Simulation summary

revTPSS gives KOH (P2₁/c) a mean atomic volume of 14.0 Å³/atom. Experimentally, KOH (P21/c) has a volume of 14.04 Å³/atom (diffraction).
LAK gives cubic Y₂O₃ a length of lattice vector a of 10.699 Å. As measured, it has a = 10.6 Å (bixbyite, phase in directionally solidified NiO-Y2O3 eutectic, X-ray diffraction).
r2SCAN+U predicts that dioptase (CuSiO₃·H₂O) has a spin moment per Cu atom of 0.74 μ_B.
PBE+D3 predicts that KInS2 (C2/c) has a length of lattice vector a of 10.994 Å, a lattice parameter b of 10.992 Å, a unit-cell parameter c of 15.064 Å and a beta of 102.16 degrees.